Simulation summary

Compound, Space group, Case, Method, Remark, Result, lab value
Mg3O4Zn, #221, -, rigid-ion Morse (force field), -, relative energy E_rel (reference: Cmmm structure) 1.14 meV atom⁻¹, -
CdMg4STe4, Imm2, -, GGA-PBEsol, -, V/N 32 Å^3/atom, -
Ca6BiSiN2, Fm-3m, -, LDA, -, bulk modulus B0 67 GPa, -
alpha-quartz silica, #152, -, HSE03, -, computed smallest valence-to-conduction band gap at the same k-point 7.562 eV, "SiO2 (P42/mnm): optical gap 8.75 eV (single crystal, 290 K, optical absorption threshold)"
WMoO4, Cmmm, -0.75% uniaxial strain along [010], RPBE, -, DOS(EF) 0.311 states/eV per atom, -
orthorhombic AgCl2Cs, -, -, GGA-PBEsol, -, total (electronic + ionic) dielectric constant 10, -
AuNi3, #166, -, PET-OMat-S (machine-learned potential), -, bulk modulus B0 179 GPa, -
SSe5, #1, "ε_[001] = -2%, uniaxial", r2SCAN+D3(BJ), doubtful, cell length a 4.400 Å, -